Computed values

According to PET-OMat-S (machine-learned potential), SiWZr (#156) has an incompressibility of 143 GPa.
According to PET-OMAD-S (machine-learned potential), Cu₂InTi (#225) (using the TiCu₂Al cell parameters) has an incompressibility of 201 GPa.
According to DFT-LDA, half-Heusler HfNiSi has an incompressibility of 178 GPa.
According to PET-OMat-S (machine-learned potential), C₂HfNTi₂ (#107) has an incompressibility of 243 GPa.
At the GGA-PBEsol level, AlB5N6 (P31m) shows an incompressibility of 341 GPa.
At the PET-OMAD-S (machine-learned potential) level, delafossite CuInO2 (R-3m) (at 6 GPa) shows an incompressibility of 159 GPa.
At the GGA-PBEsol level, AsGa₂P (#156) shows an incompressibility of 76 GPa.
According to GGA-PBEsol, D022 niobium trialuminide has an incompressibility of 134 GPa.
According to GGA-PBEsol, In2GaPAs2 (I-4m2) has an incompressibility of 63 GPa.
According to GGA-PBEsol, Cu3Au-type PbPd₃ has an incompressibility of 161 GPa.
According to SevenNet-0 (machine-learned potential), C₃Nb₂Ti (#164) has an incompressibility of 281 GPa.
At the GGA-PBEsol level, rock-salt barium sulfide ((001) plane strained biaxially by +2%) shows an incompressibility of 40 GPa. Measurements on unstrained BaS (Fm-3m) find a bulk modulus of 39.42 GPa (powder).
According to PET-OMat-S (machine-learned potential), AgIn₂Ni (#225) has an incompressibility of 80 GPa.
At the PET-OMAD-S (machine-learned potential) level, LiBeP (P4/nmm) shows an incompressibility of 59 GPa.
According to PET-OMAD-S (machine-learned potential), TaV (Pm-3m) has an incompressibility of 170 GPa.
At the PET-MAD-S 1.6 (machine-learned potential) level, B₂GaP₃ (#156) shows an incompressibility of 126 GPa.